Simulation summary

Formula, Space group, System, measured, Theory, Result
fluorite-type PtAl2, -, -, -, PBEsol, elastic constant C44 46.70 GPa; Poisson's ratio (Hill average) 0.364; longitudinal speed of sound in a polycrystal 4.921 km/s; transverse speed of sound in a polycrystal 2.276 km/s; elastic Debye temperature 296.4 K
NaLaHf2O6, Amm2, -, -, HSEsol, theoretical band gap 5.2 eV
Si3Sb4, "P31c, No. 159", -, -, PET-OMat-S (machine-learned potential), elastic constant C44 11.49 GPa; Poisson's ratio (Hill average) 0.325; longitudinal speed of sound in a polycrystal 3.505 km/s; transverse speed of sound in a polycrystal 1.786 km/s; elastic Debye temperature 191.4 K
Ir2NiSi6, "Immm, No. 71", -, -, PBE, energy of formation -0.5 eV per atom
GaSb, "P6_3/mmc, No. 194", -, "GaSb (F-43m): shear modulus = 34.2 GPa (isotropic average of measured elastic constants), Young's modulus = 85 GPa (polycrystal, 298 K)", PET-OMat-S (machine-learned potential), shear modulus (Hill average) 8.00 GPa; Young's modulus (Hill average) 22.89 GPa; energy relative to the wurtzite structure 204.8 meV/atom
Hf3N2, R3m, -, -, r2SCAN, density of states within about 0.2 eV of the Fermi level 0.521 states/eV per atom
ordered Ge0.4375Si0.5625, "Pm, No. 6", -1.2% biaxial strain in the (010) plane, -, PBEsol, longest distance from Ge to its first shell of neighbours 2.439 Å; strain normal to the (010) plane 0.627 %
RuPbS4, "Cmmm, No. 65", on the lattice of RuPtS4, -, PBE, density of states within about 0.2 eV of the Fermi level 0.775 states/eV per atom